Simulation summary

r²SCAN run on titanium triselenide (TiSe3) [No. 11] finished: r2SCAN band gap without spin-orbit coupling = 0.18 eV
r²SCAN run on Be(BH4)2 [No. 15] finished: r2SCAN band gap without spin-orbit coupling = 6.93 eV
r²SCAN run on rhombohedral arsenic(III) telluride finished: r2SCAN band gap without spin-orbit coupling = 0.31 eV [experimental value: As2Te3 (alpha, monoclinic, C2/m): band gap = 0.46 eV]
r²SCAN run on C30H28N2NiS4 [No. 2] finished: r2SCAN band gap without spin-orbit coupling = 1.92 eV